PET-MAD-S 1.6 (machine-learned potential) gives rock-salt LaS (Fm-3m) a volume of 25.6 Å³ per atom. In the lab, it shows a volume of 25.08 Å³/atom (diffraction).

PBE predicts that InPN2 (P3m1) has a volume of 15.8 Å³ per atom.

PBEsol gives Sc3AlO6 (R3) a volume of 10.7 Å³ per atom.

PBEsol gives PbGeSi (Imma) a volume of 27.1 Å³ per atom.